Calculated properties

TaScH2 [No. 47], +1.5% biaxial strain in (001), no Poisson relaxation
functional: PBE
electronic DOS in a window of about ±0.2 eV centered on the Fermi energy: 0.384 states/eV per atom
average Fermi velocity: 3.472 10⁵ m/s

W3Ta4 [R-3m]
functional: AM05
electronic DOS in a window of about ±0.2 eV centered on the Fermi energy: 0.880 states/eV per atom

ordered Pt2Ge0.5Si0.5 [No. 187], with the lattice vectors of Ru4GeSi
functional: PBE
electronic DOS in a window of about ±0.2 eV centered on the Fermi energy: 0.518 states/eV per atom

bct Sn [I4/mmm]
functional: PBEsol
electronic DOS in a window of about ±0.2 eV centered on the Fermi energy: 0.537 states/eV per atom
average Fermi velocity: 14.97 10⁵ m/s
G_VRH: 14.57 GPa
modulus of elasticity (Hill average): 40.20 GPa
stiffness matrix element C11: 62.45 GPa
stiffness matrix element C12: 47.91 GPa
experiment: Sn (β (tetragonal), I41/amd): shear modulus = 20.6 GPa; Sn (β, I41/amd): Young's modulus = 54 GPa

Fe4STe3 [Pmm2], +1% biaxial strain in the (100) plane
functional: PBEsol
remark: doubtful
electronic DOS in a window of about ±0.2 eV centered on the Fermi energy: 0.750 states/eV per atom
spin polarization P close to the Fermi level: -16.51 %
maximum spin magnetic moment on a single atom: 2.005 μB
E_strained − E_unstrained: 0.520 meV per atom
average in-plane stress (tensile positive): 0.484 GPa

CsCl-type RuSi, -3% strain along [110], no Poisson relaxation
functional: PBE
remark: doubtful
electronic DOS in a window of about ±0.2 eV centered on the Fermi energy: 0.121 states/eV per atom

HfWSiC [Pmmm]
functional: r2SCAN
electronic DOS in a window of about ±0.2 eV centered on the Fermi energy: 0.512 states/eV per atom

NiCu2Zn [P4/mmm]
functional: PBE
electronic DOS in a window of about ±0.2 eV centered on the Fermi energy: 0.293 states/eV per atom
average Fermi velocity: 6.413 10⁵ m/s
unscreened plasma energy averaged over polarisation directions: 5.714 eV
unscreened plasma energy in the basal plane: 6.311 eV
ω_p ∥ c: 4.277 eV
orientationally averaged ρλ figure of merit: 11.82 10⁻¹⁶ Ω m²

orthorhombic NiGe
functional: LDA
electronic DOS in a window of about ±0.2 eV centered on the Fermi energy: 0.302 states/eV per atom

WReSSe3 [P3m1]
functional: PBE
electronic DOS in a window of about ±0.2 eV centered on the Fermi energy: 0.454 states/eV per atom

oP10-FeB4, +3% equibiaxial strain in (010)
functional: PW91
electronic DOS in a window of about ±0.2 eV centered on the Fermi energy: 0.315 states/eV per atom

CeTe [Fm-3m]
functional: PW91
electronic DOS in a window of about ±0.2 eV centered on the Fermi energy: 4.298 states/eV per atom
average Fermi velocity: 0.865 10⁵ m/s
spin polarization P close to the Fermi level: 81.30 %
maximum spin magnetic moment on a single atom: 0.919 μB
experiment: ordered moment = 0.2 μB (NaCl structure, for Ce)

ZnCoTe2 [No. 156], +1.5% equibiaxial strain in (11-20)
functional: PBE
electronic DOS in a window of about ±0.2 eV centered on the Fermi energy: 0.579 states/eV per atom
average Fermi velocity: 2.902 10⁵ m/s
spin polarization P close to the Fermi level: -23.83 %
maximum spin magnetic moment on a single atom: 1.741 μB
E_strained − E_unstrained: 2.753 meV per atom
average in-plane stress (tensile positive): 1.114 GPa

Ru2WTi [No. 123], +3% biaxial strain in (001), no Poisson relaxation
functional: PBE
electronic DOS in a window of about ±0.2 eV centered on the Fermi energy: 0.792 states/eV per atom
average Fermi velocity: 3.906 10⁵ m/s

rock-salt AgF [Fm-3m], +1% biaxial strain in the (110) plane, other dimensions held
functional: PBE
remark: doubtful
electronic DOS in a window of about ±0.2 eV centered on the Fermi energy: 0.174 states/eV per atom

ordered Sn0.5Ge0.5 [No. 44], -1% equibiaxial strain in (010)
functional: PBE
remark: doubtful
electronic DOS in a window of about ±0.2 eV centered on the Fermi energy: 0.122 states/eV per atom

Mo2Ta3C5 [No. 71]
functional: WC
electronic DOS in a window of about ±0.2 eV centered on the Fermi energy: 0.454 states/eV per atom

SnIn2BaO6 [No. 123]
functional: r2SCAN
electronic DOS in a window of about ±0.2 eV centered on the Fermi energy: 0.807 states/eV per atom

SrRuO3 [I4/mcm], +2.4% uniaxial strain along [100]
functional: PBEsol
electronic DOS in a window of about ±0.2 eV centered on the Fermi energy: 0.584 states/eV per atom
spin polarization P close to the Fermi level: -18.70 %
maximum spin magnetic moment on a single atom: 1.059 μB
E_strained − E_unstrained: 3.832 meV per atom
uniaxial stress σ (positive in tension): 4.359 GPa
experiment: unstrained SrRuO3 (perovskite, Pnma): ordered moment = 1.4 μB (for Ru, neutron diffraction)

NdPt2Si2 [I4/mmm]
functional: PBEsol
electronic DOS in a window of about ±0.2 eV centered on the Fermi energy: 1.550 states/eV per atom
spin polarization P close to the Fermi level: 49.69 %
maximum spin magnetic moment on a single atom: 2.997 μB

CrMo2Hf [No. 10]
functional: PBE
electronic DOS in a window of about ±0.2 eV centered on the Fermi energy: 0.852 states/eV per atom
average Fermi velocity: 4.402 10⁵ m/s

Ti3Bi [P63/mmc], +2% biaxial strain in the (0001) plane
functional: PW91+SOC
electronic DOS in a window of about ±0.2 eV centered on the Fermi energy: 1.611 states/eV per atom

rock-salt NbC [Fm-3m]
functional: r²SCAN+SOC
electronic DOS in a window of about ±0.2 eV centered on the Fermi energy: 0.351 states/eV per atom
average Fermi velocity: 8.422 10⁵ m/s
G_VRH: 209.7 GPa
modulus of elasticity (Hill average): 514.1 GPa
stiffness matrix element C11: 675.9 GPa
stiffness matrix element C12: 130.9 GPa
experiment: shear modulus = 188 GPa (B1, 300 K), Young's modulus = 580 GPa, C11 = 620 GPa (rock salt, single crystal), C12 = 200 GPa (rock salt, single crystal)

Al6Co [No. 139]
functional: PBEsol
electronic DOS in a window of about ±0.2 eV centered on the Fermi energy: 0.430 states/eV per atom

PdLi2H2 [No. 139]
functional: WC
electronic DOS in a window of about ±0.2 eV centered on the Fermi energy: 0.090 states/eV per atom

ZrHf2C3 [No. 139]
functional: optB88-vdW
electronic DOS in a window of about ±0.2 eV centered on the Fermi energy: 0.132 states/eV per atom

VFeN2 [No. 166]
functional: PBEsol
electronic DOS in a window of about ±0.2 eV centered on the Fermi energy: 0.844 states/eV per atom
average Fermi velocity: 2.575 10⁵ m/s

In2Pd2AgAu [No. 187], with the lattice vectors of AuAgCu2In2
functional: PBEsol
remark: doubtful
electronic DOS in a window of about ±0.2 eV centered on the Fermi energy: 0.356 states/eV per atom

rock-salt VC
functional: PBEsol
electronic DOS in a window of about ±0.2 eV centered on the Fermi energy: 0.552 states/eV per atom
average Fermi velocity: 4.738 10⁵ m/s
G_VRH: 222.6 GPa
modulus of elasticity (Hill average): 543.3 GPa
stiffness matrix element C11: 694.4 GPa
stiffness matrix element C12: 138.4 GPa
experiment: shear modulus = 157 GPa (298 K), Young's modulus = 465 GPa (polycrystal, 300 K, nanoindentation)

Ta2S5 [Cmmm]
functional: PW91
electronic DOS in a window of about ±0.2 eV centered on the Fermi energy: 0.560 states/eV per atom

Fe2CoMn [R3m]
functional: BLYP
remark: doubtful
electronic DOS in a window of about ±0.2 eV centered on the Fermi energy: 1.339 states/eV per atom
average Fermi velocity: 2.561 10⁵ m/s
spin polarization P close to the Fermi level: -6.86 %
maximum spin magnetic moment on a single atom: 2.288 μB

MoNbTaP3 [No. 146]
functional: PBE
electronic DOS in a window of about ±0.2 eV centered on the Fermi energy: 0.420 states/eV per atom